crystal & space group & system & theory & remark & result & observed \\
\hline
Ga-jadeite (NaGaSi$_2$O$_6$) & - & - & PBE & - & volume 10.9 A^3/atom & volume 10.41 Å³/atom (190 K, diffraction) \\
monoclinic LiV$_2$O$_4$ & P2$_1$/m & uniaxial strain ∥ [001]: -3% & PBE & - & average DOS within approximately ±0.4 eV of the Fermi level 0.513 states/eV per atom; spin polarization near E$_F$ 92.20 %; largest on-site spin moment 1.118 μ_B & - \\
trigonal AuCuSn$_2$ & P$\bar{3}$m1 & -2.4% equibiaxial strain in (10$\bar{1}$0) & PBE & - & average DOS within approximately ±0.2 eV of the Fermi level 0.336 states/eV per atom; mean Fermi velocity ⟨v$_F$⟩ 11.07 10⁵ m/s; energy relative to the unstrained structure 7.636 meV per atom; ⟨σ$_∥$⟩ (tension positive) -2.532 GPa & - \\
trigonal La$_3$ScO$_6$ & P3m1 & fixed La$_3$GdO$_6$ cell & PBE0 & - & calculated band-gap energy 5.75 eV & - \\
monoclinic TaMo$_2$GeSi$_5$ & Cm & - & r²SCAN & - & calculated band-gap energy 0.00 eV & - \\
orthorhombic Li$_{12}$Au$_4$SO$_{11}$ & Amm2 & - & HSE06 & - & calculated band-gap energy 2.88 eV & - \\
tetragonal BeCd$_3$O$_4$ & I$\bar{4}$2m & - & PBEsol & - & electron effective mass m* 0.10 m₀ & - \\
trigonal Hg$_3$SSe$_2$ & P$\bar{3}$m1 & - & AM05 & doubtful & average DOS within approximately ±0.2 eV of the Fermi level 0.489 states/eV per atom & - \\
GeSSe & - & isolated sheet & PBE & - & conduction band minimum below the vacuum level 5.88 eV & - \\
monoclinic Pt$_3$NiGe$_2$Si$_2$ & Pm & sheared by +1.5% between the [010] and [100] axes & PBEsol & - & average DOS within approximately ±0.2 eV of the Fermi level 0.284 states/eV per atom; energy relative to the unstrained structure 0.816 meV per atom; σ$_{shear}$ 1.173 GPa & - \\
trigonal ordered WS$_{0.75}$Se$_{1.25}$ & P3m1 & - & PBE+D3(BJ) & - & volume 18.9 A^3/atom & - \\
orthorhombic Ba$_2$TiSnO$_6$ & Pmm2 & - & PBEsol & - & unit-cell edge length a 4.055 Å; b-axis lattice constant 8.057 Å; lattice parameter c 4.109 Å; calculated density 6.645 g/cc; mean NN distance 2.128 Å & - \\